DFT results

formula  space group  case  theory  remark  result  expt.
ZrSSe  -  sheet  r2SCAN  -  electron effective mass 0.44 m_0  -
Si2CO6  C2  uniaxial ε_[010] = +2.4%, ε⊥ = 0  GW (G₀W₀@PBE)  -  calculated Eg^dir 9.380 eV  -
GeSi9  R3m  -  SevenNet-0 (machine-learned potential)  without LO-TO splitting  highest optical phonon frequency at Γ 411 cm⁻¹  -
La3In4Ge  I4/mcm  +1.5% equibiaxial strain in (110)  PBEsol  -  average volume per atom 28 Å³ per atom  -
KRbAu2  Fm-3m  -  PBEsol+D3  -  average volume per atom 28 Å³ per atom  -
K  Im-3m  -  r2SCAN  -  average DOS within approximately ±0.2 eV of the Fermi level 0.693 states/eV per atom; average Fermi velocity 9.135 10⁵ m/s  -
W3MoS8  Imm2  -3% biaxial strain in the (010) plane, other dimensions held  PBE  -  calculated Eg^dir 1.353 eV  Mo0.25W0.75S2 (alloy, P63/mmc): optical gap 1.9 eV (1 layer, reflectance contrast at room temperature)
GeSi2O6  C222  +1% uniaxial strain along [001]  PBE0@PBE  -  calculated electronic band gap 6.9 eV  -
VTaC2  R-3m  +3% biaxial strain in the (10-10) plane  PBEsol  -  average DOS within approximately ±0.2 eV of the Fermi level 0.449 states/eV per atom; average Fermi velocity 4.503 10⁵ m/s  -
CuPt-ordered AlGaAs2  -  -  GFN1-xTB (tight binding)  -  ΘD (elastic) 297.8 K  -
YGa2N3  P3m1  -  LDA  -  electron effective mass 0.21 m_0  -
LiInPI  R3m  in the LiInPBr lattice  LDA  -  harmonic mean of the directional hole effective masses 0.488 m_0  -